CsNbO3 (cesium niobate) (P4mm)
functional: HSE06
calculated band gap: 3.07 eV

YSbCl3 (P-3)
functional: HSE06
calculated band gap: 1.46 eV

Hf2InGeTe2 (P-4m2)
functional: r2SCAN+rVV10
calculated band gap: 0.00 eV

SO3 (sulfur trioxide) (I-42d)
functional: HSE06
calculated band gap: 7.64 eV

Y2CaC (R-3m)
functional: r2SCAN
calculated band gap: 0.00 eV

Mg3K3H2F7 (P4/mmm)
functional: HSE06
calculated band gap: 5.21 eV

ReW2Ba2CsO12 (P2/c)
functional: HSE06
calculated band gap: 4.81 eV

AlY2SiSe4 (P-3m1)
functional: HSE06
calculated band gap: 0.97 eV

TiZr2Pb3O12 (P2/c)
functional: HSE06
calculated band gap: 3.28 eV

Bi4TiBa4 (C2/c)
functional: HSE06
calculated band gap: 1.16 eV

B4Se3S3 (P-62c)
functional: HSE06
calculated band gap: 2.67 eV

CdPb3S4 (R-3m)
functional: HSE06
calculated band gap: 1.08 eV

Ta2Hg2O7 (Fd-3m)
functional: r2SCAN
calculated band gap: 1.07 eV
measured: band gap = 1.8 eV (n-type electrode)

CaMnSiO5 (C2/c)
functional: HSE06
calculated band gap: 3.26 eV

BiKTe2 (R-3m)
functional: HSE06 with spin-orbit coupling
calculated band gap: 0.80 eV

MgNiAs (Pnma)
functional: HSE06
calculated band gap: 0.00 eV

AlCa3P3 (P63/m)
functional: HSE06
calculated band gap: 2.00 eV

LiCuAlBS4 (Pc)
functional: HSE06
calculated band gap: 3.65 eV

TiK2Sb2S6 (P-3)
functional: r2SCAN+rVV10
calculated band gap: 1.13 eV

In4Ga3O13As (R3)
functional: r2SCAN+rVV10
calculated band gap: 1.58 eV

SnSe2 (tin diselenide) (Fd-3m)
functional: HSE06
calculated band gap: 0.93 eV
measured: SnSe2 (phase not stated): band gap = 1.0 eV (single crystal, indirect, forbidden transitions, optical absorption)

AlLu3C3 (Pnma)
functional: HSE06
calculated band gap: 0.47 eV

Ba7GdZr2Ti6O23N (Cm)
functional: HSE06
calculated band gap: 3.39 eV

BaCN2 (barium cyanamide) (Pa-3)
functional: HSE06
calculated band gap: 5.15 eV

MgSc2Se4 (Pmma)
functional: HSE06
calculated band gap: 1.47 eV
measured: MgSc2Se4 (Fd-3m): band gap = 2.3 eV (powder, optical absorption)

Cs2Mg2RhSb3O12 (P-4)
functional: r2SCAN
calculated band gap: 1.92 eV

HgCa12O13 (I4/m)
functional: r2SCAN
calculated band gap: 2.13 eV

AgLa5S8 (I-4)
functional: r2SCAN+rVV10
calculated band gap: 1.82 eV

BeBaTe2 (I-42d)
functional: G0W0 with spin-orbit coupling
calculated band gap: 2.16 eV

La3GdNi4 (P3m1)
functional: r2SCAN
calculated band gap: 0.00 eV

GeSeS (P21/c)
functional: DD-RSH-CAM with spin-orbit coupling
calculated band gap: 3.16 eV

Ca2Sb2O7 (Fd-3m)
functional: HSE06
calculated band gap: 1.53 eV
measured: Ca2Sb2O7 (Imma): band gap = 3.6 eV (powder)